{"compound": "Ag2CdSnS2Se2", "space_group": "Fmm2, No. 42", "system": "As_S center, 1 in 8", "method": "TPSS", "remark": "doubtful: it includes the strain energy of another functional's geometry", "substitution energy [eV]": 1.3}
{"compound": "intermetallic Li2Cd2Ti", "space_group": "P4/m, No. 83", "method": "PBEsol+DMFT", "largest lasting moment of a d shell in the paramagnet [μB]": 1.887, "largest instantaneous moment of a d shell [μB]": 2.369}
{"compound": "intermetallic GaAl5(11-20) surface", "space_group": "P-6m2, No. 187", "system": "4.3 Å film", "method": "optB88-vdW", "work function [eV]": 4.1}
{"compound": "α-aluminum(III) oxide", "method": "hybrid DFT (HSE06)", "calculated widest gap near the Fermi level [eV]": 8.153, "calculated gap between filled and empty levels [eV]": 8.153, "measured": "band gap = 8.8 eV (α, 300 K)"}
{"compound": "calcium niobium oxide Ca6NbO8", "space_group": "I4/mmm, No. 139", "system": "neutral C_i center, 30-atom cell", "method": "AM05", "density of states within about 0.4 eV of the Fermi level [states/eV per atom]": 0.007}
{"compound": "beryllium zinc sulfide BeZnS2", "space_group": "Pmc21, No. 26", "system": "(010) face, 6.3 Å film", "method": "DFT (PBEsol)", "ionization energy [eV]": 6.1}
{"compound": "rubidium palladium fluoride Rb2PdF6", "space_group": "Fm-3m, No. 225", "method": "r²SCAN+D3(BJ)-ATM", "volume [Å³ per atom]": 17, "measured": "volume = 17.48 Å³/atom (diffraction)"}
{"compound": "Zn2Cd2SSe2Te", "space_group": "Amm2, No. 38", "method": "PET-OMAD-S (machine-learned potential)", "shear modulus (Hill average) [GPa]": 19.77, "Young's modulus (Hill average) [GPa]": 52.86, "highest zone-centre vibration of the computed cell [cm⁻¹]": 253.2, "energy of mixing from Cd4SSe2Te and Zn4SSe2Te in the Amm2 structure [meV/atom]": 13.17, "Poisson's ratio (Hill average)": 0.337, "longitudinal speed of sound in a polycrystal [km/s]": 3.845}
{"compound": "platinum aluminum germanide PtAl4Ge", "space_group": "P4/mmm, No. 123", "system": "(101) face, 13.8 Å film", "method": "HISS+SOC", "calculated band gap [eV]": 0.0}
{"compound": "intermetallic Ta3W4Mo", "space_group": "P4/mmm, No. 123", "system": "Zr_Ta center (site 2 of 2), 1 in 12", "method": "PET-MAD-S 1.6 (machine-learned potential)", "substitution energy [eV]": 0.6}
{"compound": "radium strontium fluoride RaSr2F6", "space_group": "I4/mmm, No. 139", "method": "DFT (PBEsol)", "remark": "doubtful", "hole mass (harmonic mean over directions) [m_e]": 3.291}
{"compound": "intermetallic MgHfSn2(11-20) surface", "space_group": "R-3m, No. 166", "system": "8.3 Å film", "method": "hybrid DFT (HSE06)", "density of states within about 0.2 eV of the Fermi level [states/eV per atom]": 0.399}
{"compound": "BaRu2BP(100) surface", "space_group": "I4mm, No. 107", "system": "8.0 Å film", "method": "DFT (PBEsol)", "work function [eV]": 3.8}
{"compound": "magnesium cobalt germanide Mg2Co2Ge", "space_group": "P4/mbm, No. 127", "method": "DFT (r2SCAN)", "lattice constant a [Å]": 5.904, "lattice constant c [Å]": 4.218}
{"compound": "intermetallic Ta4Mn(110) surface", "space_group": "I4/m, No. 87", "system": "5.1 Å film", "method": "hybrid DFT (HSE06)", "density of states within about 0.2 eV of the Fermi level [states/eV per atom]": 0.874}
{"compound": "YAgSSe", "space_group": "P21", "system": "(100) surface, 12.5 Å film", "method": "DFT (r2SCAN)", "electron affinity [eV]": 3.5}